| Crystal | Symmetry | System | Theory | Volume [Å³/atom] | measured |
|---|---|---|---|---|---|
| Ti3SnN | Cmcm | - | PBEsol | 15 | - |
| Pb<sub>4</sub>H<sub>6</sub>Cl<sub>10</sub>Si<sub>4</sub> | P-1 | -1.2% uniaxial strain parallel to [100] | HSE06+D3(BJ) | 25 | - |
| BeP<sub>2</sub> (beryllium diphosphide) | P2<sub>1</sub>/c | pressure: 5 GPa | SevenNet-l3i5+D3(BJ) (machine-learned potential) | 15 | - |
| Cu<sub>2</sub>SnSiP<sub>4</sub> | Aem2 | - | r²SCAN | 19 | - |
| Ca<sub>2</sub>Rh<sub>3</sub>Pt | R-3m | pressure: 2.5 GPa | optB88-vdW | 18 | - |
| ZnSb<sub>2</sub>O<sub>6</sub> (zinc antimonate) | C2/m | - | r²SCAN | 12 | ZnSb2O6 (P42/mnm): volume = 11.19 Å³/atom (diffraction) |
| fcc gold | - | +2.4% uniaxial strain parallel to [110] | r²SCAN | 18 | unstrained Au (Fm-3m): volume = 16.88 Å³/atom (293 K, diffraction) |
| Cs2UO4 | I4/mmm | +0.75% biaxial strain in the (001) plane | PET-OMat-S+D3(BJ) (machine-learned potential) | 21 | - |
| ZrS<sub>3</sub> (zirconium trisulfide) | Cmcm | pressure: 4.5 GPa | r²SCAN+D3(BJ) | 19 | - |
| carbon dioxide phase III | - | +2.4% uniaxial strain parallel to [100] | rev-vdW-DF2 | 15 | unstrained CO2 (Pa-3): volume = 14.82 Å³/atom (150 K, diffraction) |
| V<sub>6</sub>AlGa | P-4m2 | biaxially strained by -1.5% in the (001) plane | PBEsol | 13 | - |
| W8Pt | I4/mmm | at 4 GPa | EAM (force field) | 16 | - |
| Ta<sub>5</sub>Nb<sub>4</sub> | I4/mmm | -1.5% uniaxial strain parallel to [001] | PET-MAD-S 1.6 (machine-learned potential) | 18 | - |
| Sr<sub>8</sub>Ir<sub>4</sub>CoPt<sub>3</sub> | R3m | - | r²SCAN | 33 | - |
| Zn<sub>4</sub>Sb<sub>2</sub>S | I4/mmm | - | PET-MAD-S 1.6 (machine-learned potential) | 22 | - |
| RuRhAl4 | Cmmm | - | PBEsol | 14 | - |
| C15 YCo<sub>2</sub> | - | - | MACE-MPA-0 (machine-learned potential) | 15 | volume = 15.65 Å³/atom (diffraction) |
| SrRuTeO<sub>6</sub> | P-31m | - | N12 | 14 | - |
| Ga<sub>4</sub>TiO<sub>8</sub> | C2/m | pressure: 4 GPa | PET-OMat-S (machine-learned potential) | 11 | - |
| Pd<sub>2</sub>Pt<sub>2</sub>Cu | Cmcm | - | SevenNet-0 (machine-learned potential) | 15 | - |
| Zr3W2 | I4/mmm | - | HSE06 | 20 | - |
| ScTiNi<sub>2</sub> | P4/mmm | - | r²SCAN | 15 | - |
| Ga<sub>3</sub>B<sub>3</sub>As<sub>4</sub>Sb<sub>2</sub> | P3m1 | biaxially strained by -3.6% in the (0001) plane | PET-MAD-S 1.6 (machine-learned potential) | 19 | - |
| stannite-type Cu<sub>2</sub>HgGeS<sub>4</sub> | - | biaxially strained by -1% in the (100) plane | r²SCAN+D3(BJ)-ATM+SOC | 19 | unstrained Cu2HgGeS4 (I-42m): volume = 19.84 Å³/atom (diffraction) |
| HfMn<sub>4</sub>Zn | F-43m | - | r²SCAN | 13 | - |
| RhNi<sub>4</sub> | I4/mmm | - | SevenNet-l3i5 (machine-learned potential) | 12 | - |
| Cs<sub>2</sub>NaSbO<sub>4</sub> | I-4 | pressure: 0.5 GPa | r²SCAN | 21 | - |
| C<sub>12</sub>H<sub>18</sub>Cd<sub>2</sub>Cl<sub>4</sub>N<sub>6</sub>Te<sub>2</sub> | P-1 | - | HSE06+D3(BJ) | 13 | - |
| Bi<sub>2</sub>RuTiO<sub>6</sub> | C2/m | pressure: 12 GPa | r²SCAN | 12 | - |
| Ta<sub>5</sub>W<sub>3</sub> | R32 | +1% uniaxial strain parallel to [0001] | r²SCAN | 18 | - |
| SeO<sub>2</sub>Br<sub>2</sub> | P4/mmm | - | PBEsol | 22 | - |
| Au<sub>6</sub>Al | R-3 | - | r²SCAN | 17 | - |